| compound | symmetry | method | volume [Å³ per atom] | experiment |
|---|---|---|---|---|
| BPdRh | No. 59 | r²SCAN+rVV10 | 12.2 | - |
| CsNaSi2O5 | Pna21 | r2SCAN | 15.7 | volume 15.50 Å³/atom (diffraction) |
| O10Sn2Ti3 | No. 35 | r2SCAN | 11.1 | - |
| ZnTeO4 | P21/c | r2SCAN | 11.3 | - |
| CoSi3Tm | No. 65 | r2SCAN | 15.8 | - |
| As7Ga8N | No. 216 | r2SCAN | 21.1 | - |
| Ag16Al15GaSe24Te8 | No. 1 | HSEsol | 25.4 | - |
| CaCs7Ge4Hg4Te16 | No. 1 | HSEsol | 36.6 | - |
| HfMoP | No. 189 | r2SCAN | 15.6 | - |
| AuZnAl | Fddd | r2SCAN | 18.1 | - |
| orthorhombic LaO3Sc | No. 62 | r²SCAN+rVV10 | 13.2 | volume 13.31 Å³/atom (diffraction) |
| Pb4SSe3 | No. 123 | r²SCAN+rVV10 | 28.3 | - |
| zinc-blende SnTe | - | HSEsol | 44.6 | SnTe (Fm-3m): volume 31.45 Å³/atom (diffraction) |
| HgCdTe2 | P-4m2 | HSEsol | 33.9 | - |
| Ag3Se3Sm | No. 148 | r2SCAN | 24.3 | - |
| N4Sr4Zr | No. 2 | HSE06 | 19.7 | - |
| Pt7Sn8MoS8 | P1 | r2SCAN | 19.7 | - |
| Ba2Cu2ZrS5 | C2/m | HSE06+D3 | 21.1 | - |
| HfNbN2 | P4/mmm | r²SCAN+rVV10 | 11.1 | - |
| C2CaO6Rb2 | No. 166 | r2SCAN | 14.7 | - |
| CaCu4Ga2 | No. 139 | r2SCAN | 14.8 | - |
| NRe2 | No. 194 | PBEsol | 11.3 | - |
| PtRu3 | No. 221 | r2SCAN | 13.9 | - |
| AsInS | No. 11 | r²SCAN+rVV10 | 23.9 | - |